First-principles data

- tetragonal IrIn2(101) in #140, 8.5 Å film: DFT (r2SCAN) specific surface energy 0.85 J/m2
- trigonal CsMnO6At in #149, neutral Li_i center, 27-atom cell: DFT (r2SCAN) calculated width of the largest electronic gap close to EF 0.472 eV, calculated HOMO-LUMO energy gap ΔEHL 0.000 eV
- ZrSn4S10, 2D sheet: TM E_vac − E_VBM 6.72 eV
- tetragonal Zr6PdIn(100) in #139, 4.4 Å film: DFT (PBEsol) mean density of states in a window of roughly ±0.2 eV centred on EF 1.212 states/eV per atom
- tetragonal FeNi2W in #123: DFT (PBEsol) formation energy per atom -0.06 eV atom⁻¹
- trigonal PbSnS2 in #156, neutral H_i center, 36-atom cell, from the pure elements: rVV10 formation energy 1.06 eV
- hexagonal ZrNbN2 in #186, neutral Zr_Nb center, 32-atom cell, from the pure elements: DFT (r2SCAN) formation energy -1.48 eV
- RuCo2CuAl4 in R-3m: DFT (r2SCAN) lattice constant a 4.105 Å, lattice constant c 20.10 Å
- Sn3Ge2Se10 in P-1: PBE0-1/3 calculated width of the largest electronic gap close to EF 1.837 eV, calculated HOMO-LUMO energy gap ΔEHL 1.837 eV
- Ca2CoIn8 in P4/mmm, neutral Ca vacancy, 33-atom cell, from the pure elements: hybrid DFT (HSE06) (remark: doubtful: it includes the strain energy of another functional's geometry) formation energy 1.74 eV
- rhombohedral Co4NiCu in #146, Rh_Co center (next to 6 Co, 3 Cu and 3 Ni), 1 in 16: hybrid DFT (HSE06) (remark: doubtful: the cell isn't fully relaxed) mean density of states in a window of roughly ±0.4 eV centred on EF 0.275 states/eV per atom, spin polarisation of the electronic states near the Fermi level -17.95 %, total spin magnetic moment of the cell 34.37 Bohr magnetons, largest single-site spin moment (m_max) 2.181 Bohr magnetons
- cubic Cu2In in #227, Mg_In center, 1 in 8: DFT (PBEsol) (remark: doubtful) mean density of states in a window of roughly ±0.4 eV centred on EF 0.330 states/eV per atom
- tetragonal Ag2CuVTe4 in #111: BEEF-vdW strong optical absorption onset E_onset at 10 μm⁻¹ 1.176 eV, R at 589 nm 32.58 %, n(589 nm) 2.721, imaginary part of the refractive index at 589 nm 1.516, n(193 nm) 1.824, imaginary part of the refractive index at 193 nm 1.868
- monoclinic Hf2TiCu4Si4 in #12, neutral V_Si center (next to 6 Cu, 2 Hf and 1 Ti), 33-atom cell: DFT (r2SCAN) mean density of states in a window of roughly ±0.4 eV centred on EF 0.445 states/eV per atom
- CdAs2 in I4122: DFT (r2SCAN) lattice constant a 8.050 Å, lattice constant c 4.708 Å; vs observed: a = 7.95, c = 4.67 Å (powder, X-ray diffraction)
- monoclinic ordered In0.75Al0.25As in #6, Zn_Al center (site 1 of 2), 1 in 4: MACE-MPA-0 (machine-learned potential) substitution energy E_sub 0.31 eV
- MoO2 (molybdenum dioxide), slab model of the (111) surface, about 8 Å thick, with S for the outermost O: hybrid DFT (HSE06) (remark: doubtful: the run may have ended in a false, metastable or unconverged electronic or spin state) E_vac − E_VBM 6.50 eV
- trigonal Sr2Au6Ge3 in #157, neutral V_Sr center, 33-atom cell: hybrid DFT (HSE06) mean density of states in a window of roughly ±0.4 eV centred on EF 0.348 states/eV per atom
- rhombohedral GdCuO2(11-20) in #166, 7.2 Å film: HLE16 total magnetic moment per atom 1.75 μB per atom
- orthorhombic ordered AuBr0.5I0.5 in #67, neutral I_Br center, 32-atom cell, from the pure elements: r2SCAN+D3(BJ) formation energy 0.07 eV
- Ta5NbRh2 in P-4m2, neutral Ta vacancy (site 2 of 2), 32-atom cell, from the pure elements: r2SCAN+D3(BJ) formation energy 3.60 eV
- trigonal SrAu2AgZn2(11-20) in #164, 8.9 Å film: DFT (LDA) (remark: doubtful) mean density of states in a window of roughly ±0.2 eV centred on EF 0.443 states/eV per atom
- Ga3Al4N7 in C2/m, neutral Ga vacancy (site 2 of 2), 42-atom cell: BEEF-vdW (remark: doubtful: the moment doesn't fit the electron count, so bands are partly filled on this k-mesh) total spin magnetic moment of the cell 2.168 Bohr magnetons, largest single-site spin moment (m_max) 0.152 Bohr magnetons
- hcp ruthenium: vdW-DF3-opt1 volume per atom 13.5 Å³/atom; vs observed: volume = 13.55 Å³/atom (diffraction)